Calculated properties

Crystal, Space group, Functional, Cell volume per atom [Å³/atom], experimental value
Ti6Pb2O, P-3m1, r2SCAN meta-GGA, 16.6, -
Ba4TiTe2O12, R-3m, r2SCAN meta-GGA, 14.0, -
V3W13SnAs, I4mm, r2SCAN meta-GGA, 16.1, -
CaAl2Si2, P-3m1, r2SCAN meta-GGA, 21.1, volume 21.11 Å³/atom (diffraction)
Ba2Ta15O32, R-3, r2SCAN meta-GGA, 12.8, volume 12.61 Å³/atom (diffraction)
AcCoC2, Amm2, r2SCAN meta-GGA, 14.7, -
Zr3TaMo4C8, P63/mmc, r2SCAN meta-GGA, 11.2, -
K11Zn8InF28, C2/m, r2SCAN+rVV10, 14.3, -